Relaxed structures from a DFT study of Co on Hf's site in HfO2 (P42/nmc)

They can include metastable forms and reference structures, such as a clean host or a free molecule. Learned potentials proposed many of the starting structures, and made any amorphous part.

A periodic cell (CoHf47O96, charge -4, atomic moments summing to 1.2 μB), relaxed in r2SCAN with forces of up to 0.13 eV/Å left:
144
Lattice="0 -7.1528 10.4038 7.1528 -10.7293 0 7.1528 10.7293 0" pbc="T T T"
O 4.633 0.913 0.113
O 0.704 0.826 0.157
O 8.008 -6.346 0.336
O 4.448 -6.231 0.307
O 8.079 -2.726 0.342
O 11.502 -2.741 0.348
O 4.503 -2.648 0.324
O 8.073 0.895 0.337
O 11.532 0.894 0.347
O 4.455 4.418 0.327
O 8.059 4.53 0.299
O 8.035 8.106 0.297
Hf 8.093 -8.207 1.308
Hf 8.063 -4.547 1.349
Hf 4.454 -4.423 1.336
Hf 8.039 -0.917 1.341
Hf 11.619 -0.926 1.325
Hf 4.465 -0.773 1.26
Hf 4.431 2.567 1.303
Hf 8.024 2.731 1.3
Hf 11.627 2.709 1.327
Hf 8.058 6.319 1.321
Hf 11.596 -4.534 1.371
Hf 0.988 -0.817 1.361
O 6.285 -7.971 2.293
O 9.842 -7.783 2.342
O 2.671 -4.605 2.273
O 6.25 -4.526 2.304
O 9.823 -4.41 2.347
O 6.219 -1.103 2.275
O 13.439 -1.049 2.25
O 9.825 -0.889 2.349
O 9.816 2.591 2.294
O 6.227 2.86 2.256
O 6.274 6.273 2.31
O 2.757 -1.176 2.352
Co 2.713 0.885 2.625
O 4.669 0.887 2.727
O 7.915 -9.87 2.783
O 4.442 -6.314 2.9
O 8.052 -2.726 2.937
O 11.608 -2.708 2.935
O 7.981 0.845 2.906
O 11.65 0.86 2.919
O 8.063 4.458 2.898
O 8.051 -6.149 2.978
O 4.448 -2.916 3.004
O 0.933 -2.774 2.957
O 4.461 4.63 2.988
Hf 6.27 -9.83 3.942
Hf 6.243 -6.252 3.889
Hf 2.672 -6.182 3.927
Hf 9.83 -2.764 3.948
Hf 6.25 -2.707 3.896
Hf 13.424 -2.682 3.88
Hf 9.82 0.88 3.906
Hf 6.273 4.483 3.893
Hf 9.831 -6.383 3.97
Hf 2.701 -2.535 4.008
Hf 6.246 0.878 3.979
O 6.023 -11.639 4.848
O 6.477 2.697 4.838
O 6.049 -8.035 4.876
O 6.214 -4.486 4.924
O 13.416 -4.453 4.921
O 2.647 -4.375 4.936
O 6.406 -0.933 4.886
O 9.794 -0.94 4.906
O 9.781 2.709 4.873
O 9.823 -4.58 4.977
O 9.833 -7.973 5.178
O 2.678 -0.922 5.183
O 7.909 -13.335 5.534
O 4.321 -9.836 5.545
O 7.9 -6.318 5.529
O 11.768 -6.317 5.538
O 4.36 -6.21 5.49
O 8.089 -2.756 5.532
O 11.525 -2.743 5.537
O 4.56 -2.628 5.546
O 8.115 0.877 5.536
O 8.088 4.54 5.494
O 7.729 -9.838 5.59
O 4.763 0.911 5.587
Hf 8.03 2.712 6.445
Hf 8.119 -8.096 6.532
Hf 4.483 -8.023 6.47
Hf 8.068 -4.537 6.521
Hf 11.609 -4.525 6.512
Hf 0.868 -4.416 6.494
Hf 4.484 -4.438 6.499
Hf 8.047 -0.936 6.485
Hf 11.626 -0.927 6.483
Hf 4.4 -0.833 6.538
Hf 8.122 -11.569 6.563
Hf 11.518 -8.084 6.556
O 6.25 -11.634 7.497
O 2.671 -8.021 7.507
O 6.269 -7.994 7.494
O 2.67 -4.476 7.515
O 6.27 -4.492 7.506
O 13.39 -4.483 7.519
O 9.841 -4.416 7.538
O 6.252 -0.917 7.515
O 9.834 -0.876 7.523
O 6.25 2.705 7.476
O 9.842 -11.621 7.686
O 9.814 -8.161 7.676
O 0.877 -6.253 8.049
O 4.47 -6.246 8.03
O 8.05 -13.441 8.136
O 8.042 -9.88 8.148
O 4.478 -9.792 8.125
O 11.551 -6.274 8.111
O 8.112 -6.24 8.11
O 4.458 -2.743 8.144
O 8.045 -2.658 8.115
O 11.627 -2.652 8.12
O 4.454 0.862 8.144
O 8.04 0.907 8.113
Hf 2.678 -6.277 9.006
Hf 6.244 -13.429 9.135
Hf 6.248 -9.853 9.13
Hf 2.676 -9.81 9.092
Hf 6.272 -6.259 9.057
Hf 13.391 -6.294 9.071
Hf 6.269 -2.663 9.118
Hf 9.838 -2.651 9.113
Hf 6.262 0.885 9.097
Hf 9.824 -9.873 9.226
Hf 9.829 -6.26 9.227
Hf 2.679 -2.727 9.164
O 13.188 -8.08 10.046
O 6.134 -15.228 10.085
O 6.269 -11.633 10.117
O 6.347 -8.05 10.084
O 2.708 -8.003 10.118
O 2.651 -4.556 10.13
O 6.38 -4.458 10.068
O 9.809 -4.429 10.123
O 6.232 -0.879 10.127
O 9.845 -0.838 10.107
O 9.786 -11.711 10.202
O 9.801 -8.064 10.194

A periodic cell (CoHf19O40, charge +7, net moment 2 μB), relaxed in HSE06 with forces of up to 0.30 eV/Å left:
60
Lattice="3.5764 7.1528 -5.2019 3.5764 7.1528 5.2019 7.1528 -3.5764 -5.2019" pbc="T T T"
O 10.019 2.927 -7.941
O 10.08 5.835 -7.898
O 7.87 4.447 -7.618
Hf 6.124 4.234 -6.394
Hf 9.657 4.384 -6.408
O 6.205 6.179 -5.612
O 9.84 2.64 -5.27
O 9.768 6.175 -5.312
O 13.351 9.897 -5.346
O 6.032 2.476 -5.233
O 8.055 0.919 -5.109
O 7.954 4.329 -5.059
O 11.711 7.97 -5.031
O 7.955 8.056 -4.779
Hf 4.39 6.205 -4.127
Hf 8.185 9.997 -4.055
Hf 8.06 -0.824 -3.998
Hf 8.109 6.15 -3.996
Hf 11.683 6.177 -3.901
Hf 11.653 9.8 -3.903
Hf 7.97 2.585 -3.846
Hf 4.424 2.715 -3.775
Hf 4.753 -1.134 -3.724
O 6.182 6.462 -3.016
O 9.838 6.425 -2.752
O 2.672 2.575 -2.684
O 6.262 2.652 -2.66
O 9.678 2.65 -2.673
O 9.735 9.664 -2.695
O 6.516 10 -2.683
O 4.486 4.418 -2.565
O 7.994 0.777 -2.467
O 8.028 4.602 -2.47
O 11.815 8.181 -2.474
O 5.621 8.94 -2.433
O 4.585 0.668 -2.295
O 5.977 6.439 -1.628
O 7.825 8.065 -1.54
Hf 10.076 8.038 -1.354
Hf 6.305 4.286 -1.34
Hf 2.812 4.521 -1.325
Hf 9.774 4.53 -1.317
Hf 6.202 11.657 -1.265
Hf 6.332 0.798 -1.222
Hf 2.724 0.967 -1.179
Co 6.217 8.124 -0.882
O 6.318 2.579 -0.113
O 2.797 2.796 -0.133
O 9.776 6.35 -0.058
O 6.333 9.746 -0.098
O 4.541 8.014 -0.032
O 7.931 4.512 0.142
O 4.702 4.619 0.059
O 7.938 11.56 0.105
O 0.933 0.946 0.197
O 7.023 7.504 0.671
Hf 4.225 6.278 1.354
O 6.322 6.652 1.572
O 4.576 4.654 2.673
O 4.383 7.993 2.742

A periodic cell (CoHf19O40, charge +6, net moment 1 μB), relaxed in HSE06 with forces of up to 0.17 eV/Å left:
60
Lattice="3.5764 7.1528 -5.2019 3.5764 7.1528 5.2019 7.1528 -3.5764 -5.2019" pbc="T T T"
O 9.973 5.994 -7.953
O 10.054 2.9 -7.924
O 7.991 4.359 -7.611
Hf 6.1 4.413 -6.583
Hf 9.659 4.377 -6.457
O 5.923 2.599 -5.476
O 6.236 6.211 -5.425
O 9.897 2.676 -5.276
O 9.879 6.113 -5.323
O 13.356 9.955 -5.331
O 7.966 1.051 -5.19
O 7.963 4.333 -5.124
O 4.379 4.543 -5.127
O 11.653 8.024 -5.06
O 7.928 8.033 -4.725
Hf 7.86 -0.695 -4.17
Hf 8.098 6.121 -4.053
Hf 4.475 6.251 -4.059
Hf 4.459 2.762 -3.954
Hf 8.158 9.935 -4.05
Hf 11.659 9.856 -3.925
Hf 8.079 2.664 -3.848
Hf 11.733 6.23 -3.848
O 6.304 6.468 -2.871
O 5.896 9.357 -2.947
O 6.262 2.562 -2.797
O 9.771 6.45 -2.777
O 9.835 9.752 -2.846
O 2.768 2.602 -2.688
O 9.779 2.704 -2.663
O 4.545 4.474 -2.571
O 8.109 0.773 -2.536
O 8.04 4.498 -2.531
O 11.826 8.122 -2.525
O 7.8 11.404 -2.522
O 4.51 0.527 -2.105
O 5.321 8.56 -2.13
O 7.837 8.418 -1.808
O 6.337 6.384 -1.452
Hf 6.291 4.238 -1.371
Hf 2.847 4.549 -1.365
Hf 10.015 8.114 -1.442
Hf 6.367 0.738 -1.296
Hf 9.757 4.593 -1.317
Hf 2.702 0.981 -1.172
Hf 6.19 11.758 -1.206
Co 6.421 8.132 -0.707
O 6.232 2.545 -0.209
O 9.715 6.385 -0.167
O 2.737 2.866 -0.113
O 6.295 9.873 -0.128
O 4.725 4.603 0.081
O 7.866 4.536 0.152
O 4.837 7.921 0.218
O 0.913 0.98 0.251
O 7.538 7.891 0.619
Hf 4.355 6.24 1.408
Hf 8.096 6.126 1.533
O 6.151 6.003 2.287
O 4.411 8.104 2.826

A periodic cell (CoHf19O40, charge +5, net moment 4 μB), relaxed in HSE06 with forces of up to 0.20 eV/Å left:
60
Lattice="3.5764 7.1528 -5.2019 3.5764 7.1528 5.2019 7.1528 -3.5764 -5.2019" pbc="T T T"
O 10.062 2.939 -7.942
O 9.961 5.96 -7.943
O 7.979 4.351 -7.553
Hf 9.67 4.394 -6.414
O 6.203 6.221 -5.485
O 6.077 2.681 -5.411
O 9.858 2.644 -5.308
O 9.907 6.156 -5.32
O 13.336 9.966 -5.34
O 7.938 1.001 -5.11
O 8.055 4.419 -5.035
O 11.631 8.056 -5.006
O 7.916 8.035 -4.705
Hf 7.855 -0.729 -4.103
Hf 4.463 6.252 -4.091
Hf 8.144 9.948 -4.051
Hf 4.444 2.793 -3.986
Hf 8.141 6.179 -3.95
Hf 8.017 2.687 -3.897
Hf 11.759 6.196 -3.916
Hf 11.656 9.865 -3.878
O 6.06 9.43 -3.018
O 6.234 6.391 -2.944
O 6.245 2.559 -2.779
O 9.856 6.411 -2.777
O 9.797 9.749 -2.833
O 2.754 2.588 -2.731
O 9.734 2.721 -2.706
O 4.509 4.444 -2.596
O 8.087 0.742 -2.479
O 8.023 4.535 -2.46
O 11.812 8.193 -2.457
O 7.793 11.436 -2.518
O 5.429 8.628 -2.239
O 4.502 0.487 -2.067
O 7.897 8.169 -1.807
O 6.098 6.308 -1.54
Hf 6.266 4.224 -1.371
Hf 2.843 4.543 -1.376
Hf 9.993 8.123 -1.392
Hf 9.648 11.6 -1.408
Hf 6.35 0.758 -1.268
Hf 9.779 4.585 -1.332
Hf 2.702 0.979 -1.179
Hf 6.16 11.762 -1.195
Co 6.553 8.082 -0.781
O 6.2 2.542 -0.196
O 2.77 2.858 -0.174
O 9.73 6.345 -0.162
O 6.275 9.946 -0.143
O 7.961 11.7 0.044
O 4.707 4.611 0.079
O 7.825 4.536 0.195
O 4.796 7.921 0.181
O 0.93 0.985 0.265
O 7.644 7.921 0.658
Hf 4.322 6.263 1.389
Hf 8.093 6.127 1.533
O 6.147 5.984 2.217
O 4.436 8.044 2.834

A periodic cell (CoHf19O40, charge +5), relaxed in HSE06 with forces of up to 0.20 eV/Å left:
60
Lattice="3.5764 7.1528 -5.2019 3.5764 7.1528 5.2019 7.1528 -3.5764 -5.2019" pbc="T T T"
O 10.055 2.934 -7.939
O 9.951 5.982 -7.947
O 7.987 4.367 -7.542
Hf 6.086 4.445 -6.6
Hf 9.678 4.4 -6.406
O 6.185 6.202 -5.456
O 6.099 2.699 -5.389
O 9.851 2.637 -5.309
O 9.885 6.174 -5.323
O 13.347 9.962 -5.343
O 7.926 1.006 -5.114
O 8.063 4.428 -5.021
O 11.705 8.008 -5.009
O 7.892 8.024 -4.744
Hf 7.84 -0.728 -4.133
Hf 4.455 6.227 -4.078
Hf 4.455 2.733 -3.968
Hf 8.139 9.901 -3.993
Hf 8.004 2.682 -3.905
Hf 8.137 6.184 -3.939
Hf 11.728 6.165 -3.904
Hf 11.673 9.854 -3.863
O 6.007 9.442 -3.025
O 6.243 6.429 -2.897
O 2.74 2.6 -2.759
O 6.247 2.566 -2.762
O 9.864 6.396 -2.785
O 9.831 9.782 -2.832
O 9.737 2.697 -2.699
O 4.529 4.462 -2.556
O 8.081 0.747 -2.49
O 11.795 8.191 -2.453
O 7.816 11.434 -2.495
O 8.012 4.54 -2.446
O 5.419 8.626 -2.232
O 4.506 0.547 -2.112
O 7.928 8.297 -1.915
O 6.223 6.401 -1.48
Hf 2.827 4.534 -1.376
Hf 9.936 8.134 -1.394
Hf 6.355 0.752 -1.286
Hf 6.268 4.22 -1.325
Hf 9.77 4.575 -1.319
Hf 2.7 0.968 -1.175
Hf 6.168 11.769 -1.226
Co 6.52 8.137 -0.851
O 6.221 2.516 -0.177
O 2.751 2.847 -0.181
O 9.722 6.337 -0.179
O 6.341 9.823 -0.237
O 4.718 4.586 0.117
O 7.912 11.659 0.086
O 7.826 4.533 0.205
O 4.743 7.923 0.186
O 0.922 0.973 0.266
O 7.648 7.907 0.571
Hf 4.328 6.255 1.388
Hf 8.08 6.15 1.519
O 6.149 6.009 2.239
O 4.428 8.042 2.838

A periodic cell (CoHf19O40, charge +4, net moment 1 μB), relaxed in HSE06 with forces of up to 0.20 eV/Å left:
60
Lattice="3.5764 7.1528 -5.2019 3.5764 7.1528 5.2019 7.1528 -3.5764 -5.2019" pbc="T T T"
O 10.034 3.091 -8.059
O 9.904 5.985 -7.908
O 7.934 4.413 -7.545
Hf 6.111 4.413 -6.531
Hf 9.643 4.353 -6.438
Hf 9.831 7.908 -6.329
O 6.198 6.211 -5.457
O 6.13 2.625 -5.371
O 9.889 2.62 -5.375
O 13.312 9.903 -5.415
O 9.912 6.077 -5.308
O 4.346 4.446 -5.067
O 8.04 0.88 -5.013
O 8.04 4.379 -4.996
O 11.695 7.964 -4.927
O 8.189 7.946 -4.75
Hf 4.418 6.194 -4.083
Hf 7.898 -0.861 -3.969
Hf 11.707 6.075 -3.997
Hf 7.961 2.605 -3.864
Hf 4.423 2.683 -3.925
Hf 8.175 6.116 -3.9
Hf 8.09 9.797 -3.902
Hf 11.658 9.846 -3.88
O 6.248 6.375 -2.966
O 6.176 9.991 -2.868
O 2.66 2.586 -2.805
O 9.722 2.581 -2.79
O 6.191 2.729 -2.797
O 9.831 9.773 -2.821
O 9.886 6.403 -2.749
O 4.426 4.497 -2.491
O 7.896 0.873 -2.374
O 8.047 4.521 -2.398
O 5.462 8.828 -2.427
O 7.953 11.573 -2.436
O 11.809 8.325 -2.337
O 4.517 0.707 -2.203
O 7.932 8.354 -2.012
O 6.22 6.447 -1.554
Hf 2.612 0.851 -1.351
Hf 9.972 8.107 -1.372
Hf 6.239 4.251 -1.335
Hf 2.784 4.405 -1.255
Hf 6.13 11.682 -1.312
Hf 9.767 4.588 -1.238
Co 6.483 8.191 -0.971
O 6.305 9.811 -0.257
O 2.842 2.635 -0.239
O 6.317 2.573 -0.179
O 9.75 6.347 -0.116
O 4.786 7.878 0.114
O 0.856 0.937 0.195
O 4.684 4.518 0.168
O 7.844 4.581 0.214
O 7.615 7.899 0.452
Hf 4.327 6.195 1.378
Hf 8.088 6.193 1.5
O 6.18 6.211 2.288
O 4.354 8.004 2.775

A periodic cell (CoHf19O40, charge +3, net moment 2 μB), relaxed in HSE06 with forces of up to 0.28 eV/Å left:
60
Lattice="3.5764 7.1528 -5.2019 3.5764 7.1528 5.2019 7.1528 -3.5764 -5.2019" pbc="T T T"
O 9.943 2.773 -8.025
O 7.942 4.334 -7.585
Hf 6.166 4.427 -6.554
Hf 9.75 4.406 -6.525
O 6.207 2.684 -5.453
O 6.221 6.209 -5.514
O 9.901 2.639 -5.395
O 9.934 6.165 -5.4
O 13.383 9.88 -5.375
O 8.018 0.896 -4.993
O 4.385 4.414 -5.022
O 8.094 4.39 -5.04
O 8.108 7.978 -4.956
O 11.612 8.11 -4.961
Hf 8.092 6.138 -4.018
Hf 7.906 -0.873 -3.929
Hf 4.596 2.636 -3.857
Hf 8.158 2.676 -3.905
Hf 4.589 6.162 -3.9
Hf 11.689 9.883 -3.877
Hf 11.62 6.341 -3.824
O 6.373 6.051 -2.961
O 6.605 9.215 -2.969
O 6.396 2.561 -2.868
O 2.761 2.681 -2.869
O 9.792 9.584 -2.869
O 6.213 -1.052 -2.818
O 9.895 2.612 -2.756
O 9.675 6.618 -2.797
O 7.975 11.434 -2.487
O 8.181 0.618 -2.397
O 4.518 0.847 -2.351
O 4.561 4.422 -2.443
O 8.197 4.436 -2.425
O 11.768 8.076 -2.359
O 7.119 8.363 -2.152
O 4.619 8.015 -1.894
Hf 6.377 4.565 -1.393
Hf 6.346 0.802 -1.284
Hf 2.697 0.922 -1.294
Hf 2.829 4.449 -1.349
Hf 10.048 8.082 -1.277
Hf 9.827 4.495 -1.189
Hf 6.266 11.703 -1.209
Co 5.93 8.095 -0.729
O 6.289 2.675 -0.339
O 6.233 6.319 -0.308
O 5.968 9.829 -0.344
O 2.769 2.721 -0.203
O 9.851 6.305 -0.154
O 4.596 4.499 0.085
O 7.99 4.524 0.219
O 7.861 8.087 0.23
O 0.942 0.875 0.458
O 4.641 8.015 0.575
Hf 4.697 2.727 1.012
Hf 4.451 6.127 1.279
Hf 7.954 6.33 1.281
O 6.185 6.26 2.362
O 4.41 8.34 3.059

A periodic cell (CoHf19O40, charge +2, net moment 1 μB), relaxed in HSE06 with forces of up to 0.21 eV/Å left:
60
Lattice="3.5764 7.1528 -5.2019 3.5764 7.1528 5.2019 7.1528 -3.5764 -5.2019" pbc="T T T"
O 9.877 2.648 -8.01
O 8.026 4.308 -7.512
Hf 6.286 4.441 -6.457
Hf 9.925 4.454 -6.548
O 6.14 6.27 -5.493
O 6.175 2.674 -5.374
O 10.04 2.75 -5.403
O 9.98 6.187 -5.405
O 13.356 10.004 -5.383
O 8.055 4.464 -4.963
O 8.057 7.954 -4.986
O 8.215 0.976 -4.896
O 4.182 4.415 -4.883
O 11.88 7.971 -4.912
Hf 8.121 9.798 -4.102
Hf 8.001 -0.767 -3.907
Hf 8.079 2.742 -3.861
Hf 4.465 6.331 -3.933
Hf 11.626 9.841 -3.85
Hf 7.913 6.199 -3.832
Hf 11.519 6.302 -3.779
Hf 4.557 2.758 -3.731
O 2.646 2.567 -2.95
O 6.145 5.71 -3.033
O 6.327 9.9 -2.918
O 6.264 -1.038 -2.829
O 9.842 2.638 -2.823
O 6.359 2.713 -2.774
O 9.732 6.384 -2.784
O 9.696 9.72 -2.809
O 4.577 0.911 -2.384
O 8.046 0.818 -2.325
O 8.135 4.472 -2.308
O 7.689 7.774 -2.276
O 11.554 8.065 -2.3
O 8.113 11.812 -2.281
O 4.397 4.182 -2.163
O 4.714 7.845 -2.227
O 6.329 9.736 -1.512
Hf 2.701 0.919 -1.373
Hf 9.54 8.122 -1.39
Hf 6.306 0.796 -1.26
Hf 6.269 4.43 -1.315
Hf 2.602 4.545 -1.269
Hf 6.293 11.89 -1.298
Hf 9.82 4.635 -1.199
Co 6.218 7.962 -1.029
O 6.301 6.311 -0.385
O 6.35 2.559 -0.186
O 2.759 2.706 -0.245
O 9.777 6.454 -0.161
O 7.736 8.209 0.184
O 0.851 1.008 0.309
O 4.704 4.492 0.335
O 7.964 4.533 0.315
O 4.852 8.177 0.271
Hf 8.02 6.366 1.249
Hf 4.509 6.275 1.338
O 6.318 6.397 2.322
O 4.385 8.089 2.886

A periodic cell (CoHf19O40, net moment 5 μB), relaxed in HSE06 with forces of up to 0.21 eV/Å left:
60
Lattice="3.5764 7.1528 -5.2019 3.5764 7.1528 5.2019 7.1528 -3.5764 -5.2019" pbc="T T T"
O 9.876 2.801 -8.056
O 8.022 4.439 -7.555
Hf 6.288 4.445 -6.526
Hf 9.883 4.48 -6.458
O 9.82 2.624 -5.454
O 6.282 2.738 -5.454
O 6.276 6.212 -5.53
O 9.772 6.328 -5.457
O 13.375 9.843 -5.443
O 7.959 0.897 -4.953
O 4.333 4.416 -4.972
O 8.14 4.463 -4.953
O 11.729 8.001 -4.944
O 7.949 8.084 -4.869
Hf 8.075 -0.892 -3.928
Hf 4.484 2.648 -3.896
Hf 8.047 2.679 -3.891
Hf 4.466 6.182 -3.925
Hf 8.021 6.251 -3.927
Hf 11.554 6.26 -3.861
Hf 11.625 9.833 -3.9
Hf 8.053 9.911 -3.924
O 6.245 5.961 -2.988
O 6.274 10.132 -2.989
O 2.662 2.566 -2.949
O 9.798 9.714 -2.855
O 6.321 -1.058 -2.842
O 9.841 2.588 -2.847
O 6.254 2.776 -2.846
O 9.776 6.423 -2.842
O 4.397 4.425 -2.354
O 11.653 8.077 -2.354
O 8.125 11.667 -2.353
O 4.528 0.882 -2.283
O 7.985 0.923 -2.34
O 8.113 4.44 -2.342
O 7.826 8.03 -2.226
O 4.696 8.062 -2.228
Hf 6.255 4.521 -1.358
Hf 6.268 11.57 -1.359
Hf 2.682 0.892 -1.315
Hf 6.283 0.931 -1.267
Hf 9.815 4.428 -1.265
Hf 2.656 4.491 -1.322
Co 6.261 8.045 -1.303
Hf 9.792 8.035 -1.254
O 6.232 6.472 -0.386
O 6.293 9.618 -0.386
O 2.674 2.724 -0.329
O 9.905 6.185 -0.257
O 6.301 2.668 -0.242
O 4.613 4.523 0.229
O 0.999 0.854 0.333
O 7.947 4.512 0.256
O 8.34 8.019 0.373
O 4.184 8.071 0.372
Hf 4.46 6.288 1.309
Hf 8.119 6.252 1.339
O 6.284 6.375 2.252
O 4.415 8.057 2.918

A periodic cell (CoHf19O40, charge -1, net moment 4 μB), relaxed in HSE06 with forces of up to 0.22 eV/Å left:
60
Lattice="3.5764 7.1528 -5.2019 3.5764 7.1528 5.2019 7.1528 -3.5764 -5.2019" pbc="T T T"
O 9.841 2.744 -8.062
O 8.036 4.449 -7.542
Hf 6.299 4.466 -6.505
Hf 9.91 4.479 -6.487
O 9.845 2.638 -5.477
O 6.317 2.724 -5.487
O 6.303 6.243 -5.514
O 9.836 6.322 -5.487
O 13.416 9.849 -5.455
O 8.026 0.888 -4.925
O 4.402 4.455 -4.933
O 8.137 4.479 -4.925
O 11.734 8.025 -4.921
O 8.015 8.076 -4.912
Hf 8.055 -0.898 -3.913
Hf 4.437 2.676 -3.911
Hf 8.03 2.688 -3.893
Hf 4.459 6.241 -3.886
Hf 8.014 6.274 -3.928
Hf 11.565 6.259 -3.901
Hf 11.613 9.836 -3.908
Hf 8.027 9.86 -3.894
O 6.253 5.973 -2.972
O 6.253 10.103 -2.955
O 6.283 -0.999 -2.874
O 2.645 2.6 -2.908
O 9.841 2.601 -2.869
O 6.227 2.732 -2.878
O 9.783 6.35 -2.872
O 9.811 9.76 -2.873
O 4.485 0.883 -2.314
O 7.989 0.931 -2.314
O 4.394 4.428 -2.314
O 8.086 4.397 -2.317
O 4.614 8.021 -2.281
O 7.892 8.058 -2.29
O 11.613 8.052 -2.336
O 8.111 11.651 -2.315
Hf 2.665 0.897 -1.315
Hf 6.243 0.941 -1.294
Hf 9.813 4.431 -1.28
Hf 2.618 4.479 -1.301
Hf 6.237 4.526 -1.325
Co 6.257 8.047 -1.255
Hf 9.746 8.044 -1.296
Hf 6.26 11.57 -1.318
O 2.699 2.702 -0.3
O 6.324 2.674 -0.265
O 9.889 6.209 -0.291
O 6.286 6.383 -0.347
O 6.308 9.705 -0.338
O 0.986 0.873 0.299
O 4.593 4.488 0.274
O 8.01 4.494 0.27
O 8.296 8.044 0.342
O 4.26 8.056 0.338
Hf 4.455 6.267 1.295
Hf 8.066 6.27 1.295
O 6.266 6.33 2.283
O 4.426 8.041 2.895

A periodic cell (CoHf19O40, charge -2, net moment 3 μB), relaxed in HSE06 with forces of up to 0.20 eV/Å left:
60
Lattice="3.5764 7.1528 -5.2019 3.5764 7.1528 5.2019 7.1528 -3.5764 -5.2019" pbc="T T T"
O 9.828 2.677 -8.084
O 8.06 4.464 -7.521
Hf 6.308 4.471 -6.47
Hf 9.92 4.488 -6.515
O 6.341 2.684 -5.516
O 9.813 2.673 -5.509
O 6.298 6.275 -5.481
O 9.827 6.305 -5.527
O 13.439 9.806 -5.477
O 8.055 8.077 -4.95
O 8.094 0.878 -4.891
O 4.502 4.457 -4.905
O 8.058 4.489 -4.895
O 11.636 8.047 -4.912
Hf 8.05 -0.929 -3.91
Hf 4.423 2.667 -3.909
Hf 8.038 2.684 -3.895
Hf 11.609 6.246 -3.931
Hf 4.466 6.26 -3.88
Hf 8.02 6.296 -3.908
Hf 8.022 9.834 -3.877
Hf 11.612 9.835 -3.903
O 6.266 -0.908 -2.905
O 2.648 2.642 -2.861
O 6.23 2.68 -2.902
O 9.854 2.676 -2.898
O 6.251 6.036 -2.928
O 9.811 6.271 -2.906
O 9.825 9.82 -2.886
O 6.248 10.048 -2.92
O 4.512 8.033 -2.387
O 7.982 8.047 -2.382
O 4.461 0.897 -2.335
O 8.026 0.957 -2.287
O 4.41 4.427 -2.284
O 8.058 4.403 -2.285
O 11.597 8.043 -2.318
O 8.095 11.641 -2.284
Hf 2.672 0.896 -1.316
Hf 6.245 0.955 -1.31
Hf 9.831 4.414 -1.306
Hf 2.614 4.469 -1.274
Hf 6.228 4.552 -1.303
Co 6.244 8.041 -1.293
Hf 9.733 8.03 -1.326
Hf 6.268 11.539 -1.295
O 2.689 2.667 -0.274
O 6.295 2.714 -0.278
O 9.903 6.221 -0.328
O 6.282 6.292 -0.233
O 6.276 9.798 -0.227
O 0.932 0.866 0.25
O 4.49 4.478 0.298
O 8.096 4.474 0.293
O 8.267 8.046 0.313
O 4.286 8.05 0.304
Hf 4.487 6.277 1.283
Hf 8.034 6.275 1.274
O 6.27 6.289 2.337
O 4.466 8.038 2.867

A periodic cell (CoHf19O40, charge -3, net moment 2 μB), relaxed in HSE06 with forces of up to 0.15 eV/Å left:
60
Lattice="3.5764 7.1528 -5.2019 3.5764 7.1528 5.2019 7.1528 -3.5764 -5.2019" pbc="T T T"
O 9.807 2.498 -8.119
O 8.155 4.546 -7.512
Hf 9.945 4.495 -6.524
Hf 6.356 4.471 -6.444
O 6.473 2.626 -5.583
O 9.641 2.735 -5.579
O 6.305 6.326 -5.465
O 9.813 6.275 -5.541
O 13.506 9.713 -5.504
O 8.084 8.099 -5.024
O 8.145 0.836 -4.859
O 4.701 4.417 -4.913
O 7.961 4.53 -4.852
O 11.377 8.081 -4.873
Hf 8.08 -1.011 -3.947
Hf 4.333 2.686 -3.864
Hf 8.044 2.681 -3.918
Hf 4.462 6.245 -3.914
Hf 11.572 6.263 -3.929
Hf 7.997 6.367 -3.928
Hf 8.04 9.845 -3.906
Hf 11.614 9.825 -3.894
O 6.19 2.665 -2.955
O 9.901 2.716 -2.961
O 6.247 10.06 -2.952
O 6.318 -0.695 -2.919
O 6.253 6.036 -2.944
O 9.777 6.079 -2.918
O 9.854 10.031 -2.918
O 2.582 2.706 -2.805
O 4.359 8.007 -2.544
O 8.142 8.091 -2.52
O 4.427 0.961 -2.369
O 4.382 4.382 -2.322
O 11.508 7.996 -2.324
O 8.119 11.709 -2.314
O 8.062 1.122 -2.239
O 8.029 4.268 -2.23
Hf 6.189 4.498 -1.424
Hf 6.307 11.58 -1.416
Hf 2.676 0.891 -1.341
Hf 6.252 0.97 -1.336
Hf 9.843 4.384 -1.335
Hf 9.725 8.014 -1.317
Hf 2.572 4.468 -1.249
Co 6.278 8.033 -0.472
O 2.654 2.613 -0.266
O 6.208 2.794 -0.292
O 9.898 6.236 -0.342
O 6.349 6.012 -0.117
O 6.203 10.051 -0.125
O 0.881 0.834 0.161
O 4.264 4.515 0.276
O 4.337 8.013 0.264
O 8.21 8.066 0.283
O 8.354 4.422 0.356
Hf 4.598 6.244 1.334
Hf 8.088 6.231 1.285
O 6.344 6.241 2.401
O 4.511 7.993 2.818
